Calculated properties

MgCd3SeTe3 (P3m1), under uniaxial strain of +1.5% in the [11-20] direction; HSE06; calculated band gap 1.37 eV
AlGeP (P3m1); PBEsol; calculated band gap 0.62 eV
layered LiNbO2, under uniaxial strain of -3% in the [11-20] direction, other dimensions fixed; LDA; calculated band gap 1.52 eV
MoTe2 (P-6m2); HSE06; calculated band gap 1.45 eV; vs experiment: MoTe2 (2H hexagonal, P63/mmc): band gap 0.83 eV
InGa2AlAs4 (Cm); HSE06; calculated band gap 1.31 eV
MnCo2Ge (Fm-3m), at 5 GPa; HISS; calculated band gap 0.00 eV; vs experiment: MnCo2Ge (L21 Heusler, Fm-3m) at ambient pressure: band gap 0 eV (metallic, no gap)
Sc4PAs3 (Cmmm), +3% uniaxial strain along [010], other dimensions held; AM05; calculated band gap 0.00 eV
gamma-P3N5 (Imm2), at 4 GPa; PBE0-1/3; calculated band gap 5.73 eV; vs experiment: P3N5 (amorphous): optical gap 5.1 eV (film, approximate value)
Ag2Sb2Se3S3 (Cm); HSE06; calculated band gap 0.00 eV
Cu2Ti (Cmcm); BEEF-vdW; calculated band gap 0.00 eV
Na3MoO3F3 (R3), (0001) in-plane biaxial strain of -4.5%, no out-of-plane cell relaxation; r²SCAN+D3(BJ)-ATM; calculated band gap 4.52 eV
In3AlP2Sb2 (Cmm2); evGW0@r²SCAN; calculated band gap 0.68 eV